Compound & Symmetry & System & expt. & Functional & Remark & Result \\
\hline
trigonal LuAl$_{2}$Si$_{2}$ & P$\bar{3}$m1 & +0.8% biaxial strain in the (0001) plane & - & PET-OMat-S (machine-learned potential) & - & strain energy 1.155 meV atom⁻¹; average in-plane stress (tensile positive) 1.198 GPa \\
rhombohedral BaCaTe$_{2}$ & R3m & - & - & PBEsol on HSE06 bands + SOC & - & directionally averaged electron mobility at room temperature 39.76 cm²/Vs; basal-plane component of the electron mobility tensor at room temperature 42.74 cm²/Vs; 300 K electron mobility along the crystallographic c-axis 33.79 cm²/Vs; p-type carrier mobility at room temperature (orientational average) 51.46 cm²/Vs; basal-plane hole mobility at room temperature 32.98 cm²/Vs; 300 K hole mobility along the crystallographic c axis 88.41 cm²/Vs \\
monoclinic Hf$_{2}$SnPtSe$_{8}$ & P2/m & -1.2% uniaxial strain along [100] & - & HSE06+D3(BJ) & - & strain energy 0.813 meV atom⁻¹; uniaxial stress (tension positive) -1.002 GPa \\
PbF4 & Fdd2 & on the lattice of ZrF4 & - & HSE06 & - & computed energy gap 3.65 eV \\
tetragonal CaTiAu$_{2}$Ge & I$\bar{4}$m2 & - & - & PBEsol & - & lowest optical phonon frequency at Γ (imaginary shown as negative) 62.65 1/cm \\
triclinic Au$_{2}$AsPSe$_{8}$ & P1 & - & - & rVV10 & - & arithmetic mean of the Voigt and Reuss shear moduli 8.04 GPa; Young's modulus (Voigt–Reuss–Hill average) 21.15 GPa; max. Γ phonon freq. (computed cell) 419.4 1/cm; alloy formation enthalpy from the P$\bar{1}$ parent compounds AuPSe$_{4}$ and AuAsSe$_{4}$ 0.118 meV atom⁻¹; ν$_{H}$ 0.316 \\
NbNi2Si3 & P-4m2 & - & - & PBEsol & without LO-TO splitting & ω$_{max}$(Γ) 370 1/cm \\
cubic MgTaCu$_{4}$ & F$\bar{4}$3m & - & - & HSE06 & doubtful: it includes the strain energy of another functional's geometry & formation energy from the elements 0.18 eV per atom \\
MgSc2Hf & P4/mmm & - & - & PBEsol & - & average DOS within approximately ±0.2 eV of the Fermi level 1.095 states/eV per atom; average Fermi velocity 2.104 10⁵ m/s; arithmetic mean of the Voigt and Reuss shear moduli 36.27 GPa; Young's modulus (Voigt–Reuss–Hill average) 90.98 GPa; elastic tensor component C$_{11}$ 119.0 GPa; elastic tensor component C$_{12}$ 21.82 GPa \\
rhombohedral K$_{3}$ScCl$_{6}$ & R$\bar{3}$ & +2.4% uniaxial strain along [0001] & - & PBEsol & - & computed energy gap 4.23 eV \\
B3 AlSb & - & -3.6% biaxial strain in the (001) plane, other dimensions held & unstrained AlSb (sphalerite, F-43m): band gap = 1.6 eV (298 K) & PBEsol+SOC & - & computed energy gap 0.66 eV \\
HfNi2B2 & Fmmm & - & - & LDA & - & average DOS within approximately ±0.4 eV of the Fermi level 0.543 states/eV per atom \\
trigonal SrMgAg$_{2}$In$_{2}$ & P$\bar{3}$m1 & - & - & PET-MAD-S 1.6 (machine-learned potential) & without LO-TO splitting & ω$_{max}$(Γ) 175 1/cm \\
tetragonal Zn$_{4}$S$_{2}$SeTe & I$\bar{4}$2m & - & - & Stillinger-Weber (force field) & - & elastic tensor component C$_{44}$ 41.64 GPa; ν$_{H}$ 0.313; polycrystalline P-wave velocity 5.140 km/s; transverse acoustic velocity v$_{T}$ in polycrystalline form 2.681 km/s; θ$_{D}$^el 314.8 K \\
monoclinic Sn$_{2}$Nb$_{2}$O$_{7}$ & C2/m & - & Sn2Nb2O7 (pyrochlore, Fd-3m): band gap = 2.4 eV & DD-RSH-CAM+SOC & - & computed energy gap 2.95 eV \\
monoclinic Gd$_{2}$Si$_{2}$O$_{7}$ & C2/m & +0.75% biaxial strain in the (100) plane & - & r2SCAN+SOC & - & magnetization M 1.27 μB/atom \\
tetragonal MgZn$_{2}$S$_{3}$ & I$\bar{4}$m2 & at 1 GPa & - & vdW-DF3-opt1 & - & V/N 20.1 Å3/atom \\
trigonal TiMo$_{3}$Se$_{2}$Te$_{6}$ & P3m1 & +1% uniaxial strain along [1-100] & - & rVV10 & - & lowest optical phonon frequency at Γ (imaginary shown as negative) 13.18 1/cm \\
orthorhombic InGa$_{2}$Al$_{2}$As$_{5}$ & Imm2 & - & - & PET-OMAD-S (machine-learned potential) & - & arithmetic mean of the Voigt and Reuss shear moduli 33.11 GPa; Young's modulus (Voigt–Reuss–Hill average) 84.26 GPa; ν$_{H}$ 0.272; Vickers hardness H$_{V}$ from an empirical formula 5.000 GPa; polycrystalline P-wave velocity 4.714 km/s; transverse acoustic velocity v$_{T}$ in polycrystalline form 2.636 km/s \\
trigonal BeTe & P$\bar{3}$m1 & - & BeTe (F-43m): band gap = 2.8 eV & PBE0 & - & computed energy gap 3.25 eV \\
orthorhombic CaCuGa$_{2}$Si & Imm2 & - & - & r²SCAN & doubtful: two programs disagree under PBEsol & c 10.54 Å; ⟨d$_{NN}$⟩ 2.582 Å \\
trigonal HfNb$_{2}$C$_{2}$N & P3m1 & - & - & PBEsol & - & B$_{0}$ 295 GPa \\
tetragonal Ba$_{2}$SrAg & P4/mmm & - & - & r2SCAN+D3(BJ) & doubtful: it includes the strain energy of another functional's geometry & formation energy from the elements -0.10 eV per atom \\
cubic Si & Ia$\bar{3}$ & +1.5% uniaxial strain along [001] & - & PBEsol & - & strain energy 1.749 meV atom⁻¹; uniaxial stress (tension positive) 1.951 GPa \\
tetragonal YCuNiGe$_{2}$ & I$\bar{4}$m2 & - & - & LDA & - & average DOS within approximately ±0.2 eV of the Fermi level 0.395 states/eV per atom \\
orthorhombic CoAsS & Pmn2$_{1}$ & - & - & HSE06 & - & formation energy from the elements -0.50 eV per atom \\
rhombohedral Ta$_{3}$C$_{2}$ & R$\bar{3}$c & - & - & PBEsol & - & average DOS within approximately ±0.2 eV of the Fermi level 0.472 states/eV per atom; arithmetic mean of the Voigt and Reuss shear moduli 153.9 GPa; Young's modulus (Voigt–Reuss–Hill average) 394.2 GPa; elastic tensor component C$_{11}$ 497.4 GPa; elastic tensor component C$_{12}$ 188.8 GPa; elastic tensor component C$_{13}$ 206.9 GPa \\
hexagonal Zr$_{3}$Rh$_{2}$NiGa$_{3}$ & P$\bar{6}$2m & - & - & LDA & - & average DOS within approximately ±0.2 eV of the Fermi level 0.559 states/eV per atom \\
CoIn & Pm-3m & - & - & PBEsol+SOC & - & magnetization M 0.21 μB/atom \\
monoclinic Na$_{6}$AsPS$_{8}$ & Pm & - & - & r²SCAN & - & computed energy gap 2.55 eV \\
zinc-blende BP & F-43m & - & volume = 11.68 Å³/atom (diffraction) & PBEsol & - & V/N 11.6 Å3/atom \\
tetragonal YTaO$_{4}$ & P4/nbm & - & - & PBEsol & - & average electron effective mass 2.85 m_e \\